Calculated properties

Within PBEsol, AlIn$_{3}$N$_{4}$ [P$\bar{4}$3m] is found to have a volume of 14.1 Å³/atom.
RuFe$_{2}$ [Fmmm] was studied in PBE, where its volume equals 12.7 Å³/atom.
Within r2SCAN, Zn$_{4}$Zr$_{2}$SiGeN$_{8}$ [P1] is found to have a volume of 12.2 Å³/atom.
Within PBE, Cd2Al3CrS8 [R-3m] is found to have a volume of 19.8 Å³/atom.
Pb$_{2}$MoWO$_{8}$ [I$\bar{4}$] was studied in r2SCAN, where its volume equals 15.0 Å³/atom.
Within LDA, CsRbPtI$_{6}$ [F$\bar{4}$3m] is found to have a volume of 36.3 Å³/atom.
Within bond-order (force field), WZ gallium monoarsenide is found to have a volume of 22.7 Å³/atom. Experiment gives GaAs (F-43m) a volume of 22.59 Å³/atom (diffraction).
Within PBE, AlGa$_{7}$P$_{7}$Sb [Cm] is found to have a volume of 21.9 Å³/atom.